DFT results

We ran HSE06 on tetragonal zinc tin antimonide (I4̄2d, #122) (-1.5% [100] uniaxial strain) and found that its computed bandgap energy is 0.45 eV. In the lab, unstrained ZnSnSb2 (chalcopyrite, I-42d) shows a band gap of 0.4 eV (298 K).
When hexagonal HfZrAsP (P6̄m2, #187) is calculated with HISS, the DOS within ~0.2 eV of EF is 0.199 states/eV per atom.
When orthorhombic ZnGaSnAs₃ (Imm2, #44) is calculated with PET-OMAD-S (machine-learned potential), the E_form is -0.17 eV per atom.
When orthorhombic W₂IrRh₃Al₂ (Cmmm, #65) is calculated with PBEsol, the DOS within ~0.4 eV of EF is 0.352 states/eV per atom, the G_VRH is 158.8 GPa, the Hill-averaged Young's modulus is 398.9 GPa, the highest zone-center phonon frequency of the computed cell is 412.4 cm⁻¹, the energy relative to the ordered I4mm structure is 0.074 meV per atom and the Poisson's ratio νH in the Hill approximation is 0.256.
When monoclinic C₄H₃RuO₄P (Cc, #9) is calculated with r2SCAN+D3(BJ) (remark: doubtful), the harmonic mean of the directional hole effective masses is 6.803 m₀.
When Ba6InAu (I4/mmm) is calculated with PBEsol, the DOS within ~0.2 eV of EF is 1.079 states/eV per atom.
When Au9In4 (P-43m) (+1.5% biaxial strain in the (001) plane) is calculated with r2SCAN, the DOS within ~0.4 eV of EF is 0.227 states/eV per atom, the energy difference ΔE with respect to the unstrained lattice is 3.596 meV per atom and the average in-plane stress (tensile positive) is 1.775 GPa.
When monoclinic K₂Li₂HfS₄ (C2/m, #12) is calculated with DD-RSH-CAM, the computed bandgap energy is 3.21 eV.
We ran PET-OMat-S (machine-learned potential) on MgCd3STe3 (R3m) and found that its atomic volume is 33.2 Å3/atom.
We ran PBEsol+D3(BJ) on C2H6Zn (P21/c) (at 2 GPa) and found that its atomic volume is 7.6 Å3/atom.
We ran MACE-MPA-0 (machine-learned potential) on trigonal Sn₃SeTe₅ (P3m1, #156) (remark: doubtful: it includes the strain energy of another functional's geometry) and found that its E_form is -0.16 eV per atom.
We ran PET-OMat-S (machine-learned potential) on trigonal Hg₂MgSeTe₂ (P3m1, #156) and found that its bulk modulus B is 36 GPa.
When Co2Ni2Cu3 (Imm2) (-1% uniaxial strain along [001]) is calculated with r2SCAN, the longest center-to-vertex distance in the Cu coordination polyhedron is 2.531 Å and the average transverse strain is 0.315 %.
We ran WC on rhombohedral Ca₂Rh₃Zn (R3̄m, #166) (+1% [0001] uniaxial strain) and found that its DOS within ~0.2 eV of EF is 0.934 states/eV per atom.
When trigonal Si₃GeSn₂ (P3m1, #156) is calculated with PBEsol, the E_form is 0.14 eV per atom.
We ran r2SCAN+D3(BJ) on trigonal NbTi₃Se₆Te₂ (P3m1, #156) and found that its atomic volume is 23.5 Å3/atom.
We ran PBEsol on tetragonal Pd₆AuCu (P4/mmm, #123) (+1.2% [001] uniaxial strain) and found that its energy difference ΔE with respect to the unstrained lattice is 0.687 meV per atom and its σ (uniaxial, tension positive) is 1.284 GPa.
When VRh3 (Pm-3m) (-0.8% biaxial strain in the (001) plane) is calculated with vdW-DF-C09 (remark: doubtful: the average over energy may be far from the value at the Fermi level itself, and can even change the other way), the DOS within ~0.2 eV of EF is 0.587 states/eV per atom.
When hexagonal Li₂NbVS₄ (P6̄m2, #187) is calculated with WC, the harmonic mean of the directional hole effective masses is 0.827 m₀.
We ran r2SCAN0 on cubic strontium metasilicate (Pm3̄m, #221) (-0.5% (001) biaxial strain) and found that its atomic volume is 9.6 Å3/atom. Experiment gives unstrained SrSiO3 (C2/c) a volume of 14.87 Å³/atom (293 K, diffraction).
We ran v2-sregTM on tetragonal YLuSb (P4/nmm, #129) (fixed YScSb cell) and found that its DOS within ~0.2 eV of EF is 0.703 states/eV per atom.
When trigonal Li₂SrO₂ (P3̄m1, #164) is calculated with WC, the harmonic mean of the directional hole effective masses is 1.058 m₀.
When AuSnBi (C2) is calculated with WC (remark: doubtful: it includes the strain energy of another functional's geometry), the E_form is -0.03 eV per atom.
When orthorhombic TaCo₆Ti₅ (Cmmm, #65) (under 10 GPa) is calculated with r2SCAN, the DOS within ~0.4 eV of EF is 0.640 states/eV per atom, the spin polarization P close to the Fermi level is 67.52 % and the largest local spin magnetic moment μ_spin is 1.278 μ_B.